When orthorhombic Ba3SiO in Imma, #74 (at 6 gigapascals) is calculated with HSE06, the calculated band gap is 0.22 eV. In the lab, Ba3SiO (orthorhombic inverse perovskite, Pnma) at ambient pressure shows a band gap of 0.62 eV (ceramic, 300 K, diffuse reflectance).